First-principles data

NiO (nickel oxide) in R-3m
functional: DD-RSH-CAM
computed widest gap near the Fermi level: 4.721 eV
computed gap between filled and empty levels: 4.721 eV
largest spin moment on one atom: 1.802 μB
measured: band gap = 4.0 eV (powder, O K-edge x-ray emission and absorption), ordered moment = 2 μB (rhombohedral, for Ni, neutron diffraction)

LiGaMn₂O₆ (lithium gallium manganese oxide) in R3
functional: revPBE0
computed widest gap near the Fermi level: 3.112 eV
computed gap between filled and empty levels: 3.112 eV
largest spin moment on one atom: 2.798 μB

In₅AlAs₆ (indium aluminum arsenide) in P31m
functional: HSE
computed widest gap near the Fermi level: 0.767 eV
computed gap between filled and empty levels: 0.767 eV

post-perovskite magnesium metagermanate in Cmcm, Te(Ge), substituted fraction x = 1/6
functional: HSE
computed widest gap near the Fermi level: 2.869 eV
computed gap between filled and empty levels: 2.869 eV
measured: undoped MgGeO3 (Pbca): optical gap = 5.68 eV (polycrystal, 295 K, diffuse reflectance)

ferroelectric lithium tantalate, Ca(Li), substituted fraction x = 1/8
functional: mBJ
computed widest gap near the Fermi level: 4.711 eV
computed gap between filled and empty levels: 0.000 eV
measured: undoped LiTaO3 (R3c): band gap = 4.7 eV

GaAl₅Sb₆ (gallium aluminum antimonide) in Pmm2, Zn(Al) (site 2 of 3), substituted fraction x = 1/10
functional: HSE
computed widest gap near the Fermi level: 1.355 eV
computed gap between filled and empty levels: 0.000 eV

chalcopyrite AgGaSe2 in I-42d
functional: HSE12
computed widest gap near the Fermi level: 1.741 eV
computed gap between filled and empty levels: 1.741 eV
measured: band gap = 1.74 eV (chalcopyrite, direct)

KAuCdS2 in P2/c
functional: LDA (VWN)
computed widest gap near the Fermi level: 1.794 eV
computed gap between filled and empty levels: 1.794 eV

Ba₃InSe₄Br in Fmmm, Cl(Br), substituted fraction x = 1/4
functional: HSE
computed widest gap near the Fermi level: 3.225 eV
computed gap between filled and empty levels: 3.225 eV

ordered Sn₀.₂₅Ge₀.₇₅Te in R3m, Tl(Sn), substituted fraction x = 1/4
functional: HSE
computed widest gap near the Fermi level: 0.212 eV
computed gap between filled and empty levels: 0.000 eV

Li₃VOF₅ in P1
functional: DD-RSH-CAM
remark: doubtful
computed widest gap near the Fermi level: 9.409 eV

MgBeSn₂As₄ (magnesium beryllium tin arsenide) in I-4
functional: HSE
computed widest gap near the Fermi level: 1.262 eV
computed gap between filled and empty levels: 1.262 eV

Ag₂B₂S₃Se in C2
functional: DSH
computed widest gap near the Fermi level: 2.998 eV
computed gap between filled and empty levels: 2.998 eV

Ba₃SrTa₂O₉ (barium strontium tantalum oxide) in P-3m1, Cs(Ba) (12-fold site), Cs doping level: 16.7%
functional: HSE
remark: doubtful: the k-mesh, or the interpolation on it, may be too coarse
computed widest gap near the Fermi level: 4.184 eV
computed gap between filled and empty levels: 0.110 eV

Ge3Si3N8 in P3
functional: optB88-vdW
computed widest gap near the Fermi level: 3.186 eV
computed gap between filled and empty levels: 3.186 eV

Sr₃Cr₂O₈ (strontium chromium oxide) in C2, neutral Va(Sr) (10-fold site), periodic cell with 26 atoms
functional: HSE
remark: doubtful: the result may owe much to the strain of another method's geometry
computed widest gap near the Fermi level: 1.111 eV
computed gap between filled and empty levels: 1.111 eV

Ac2ZnMnO6 in C2/m, neutral Mn-on-Ac antisite, 30-atom cell
functional: HSE
computed widest gap near the Fermi level: 2.478 eV
computed gap between filled and empty levels: 2.478 eV
net spin moment of the cell: 13 μB
largest spin moment on one atom: 3.554 μB

BaScCuTe₃ (barium scandium copper telluride) in Cmcm, neutral Hᵢ, periodic cell with 36 atoms
functional: BEEF-vdW
computed widest gap near the Fermi level: 0.461 eV
computed gap between filled and empty levels: 0.000 eV

Sr₂UCu₂S₅ (strontium uranium copper sulfide) in C2/m, neutral Va(Cu), periodic cell with 30 atoms
functional: CAM-B3LYP
remark: doubtful
computed widest gap near the Fermi level: 2.886 eV

Ta₂O₅ (tantalum pentoxide) in Cmmm, Ru(Ta), substituted fraction x = 1/8
functional: r2SCAN+rVV10
computed widest gap near the Fermi level: 0.911 eV
computed gap between filled and empty levels: 0.911 eV
measured: undoped Ta2O5 (phase not stated): band gap = 4.0 eV

Al₅PAs₂Sb₂ in R3m
functional: HSE
computed widest gap near the Fermi level: 1.265 eV
computed gap between filled and empty levels: 1.265 eV

ordered In₀.₅Ga₀.₅N in Amm2, Zn(In) (site 2 of 3), substituted fraction x = 1/8
functional: r2SCAN+SOC
computed widest gap near the Fermi level: 0.722 eV
computed gap between filled and empty levels: 0.000 eV
measured: In0.5Ga0.5N (alloy, wurtzite, P63mc): band gap = 1.75 eV (film, 295 K, optical absorption)

TlMnAsI₆ in P312
functional: PBE0
computed widest gap near the Fermi level: 3.117 eV
computed gap between filled and empty levels: 3.117 eV
largest spin moment on one atom: 4.534 μB

PbCd₅S₆ (lead cadmium sulfide) in Pm
functional: HISS
computed widest gap near the Fermi level: 2.495 eV
computed gap between filled and empty levels: 2.495 eV

BaCu₂O₂ (barium copper oxide) in I4₁/amd
functional: DD-PBE0
computed widest gap near the Fermi level: 2.734 eV
computed gap between filled and empty levels: 2.734 eV

BaAl2O4 in Ama2, neutral Al vacancy, 42-atom cell
functional: r²SCAN
computed widest gap near the Fermi level: 3.289 eV
computed gap between filled and empty levels: 0.693 eV
measured: BaAl2O4 (P63): optical gap = 6.5 eV (roughly, at 10 K, by ultraviolet excitation spectroscopy, on a powder)

Cu₃V₂O₈ (copper(II) orthovanadate) in P2₁/c
functional: PBE0-1/3
remark: not the ground state; doubtful
computed widest gap near the Fermi level: 4.538 eV
measured: Cu3V2O8 (P-1): band gap = 2.18 eV (powder, diffuse reflectance)

In₄Ga₃AlAs₈ (indium gallium aluminum arsenide) in Pm
functional: r2SCAN+D3(BJ)-ATM
computed widest gap near the Fermi level: 0.552 eV
computed gap between filled and empty levels: 0.552 eV

stannite Cu₂HgGeS₄, germanium-site vanadium, substituted fraction x = 1/4
functional: HSE
computed widest gap near the Fermi level: 1.250 eV
computed gap between filled and empty levels: 1.250 eV
net spin moment of the cell: 0.999 μB
largest spin moment on one atom: 1.190 μB
measured: undoped Cu2HgGeS4 (high-temperature orthorhombic, Pmn21): band gap = 1.6 eV

Cd₃In₂GeO₈ in Cm, neutral Va(O) (site 7 of 8), periodic cell with 28 atoms
functional: HSE
computed widest gap near the Fermi level: 1.606 eV
computed gap between filled and empty levels: 1.606 eV

ilmenite cadmium metastannate in R-3, Au(Sn), substituted fraction x = 1/8
functional: DD-RSH-CAM
remark: doubtful
computed widest gap near the Fermi level: 3.067 eV
measured: undoped CdSnO3 (ilmenite, R-3): band gap = 3.07 eV

K3AlO3 in C2/m, Pb substituting for Al, 1 in 4
functional: LDA
computed widest gap near the Fermi level: 1.798 eV
computed gap between filled and empty levels: 0.131 eV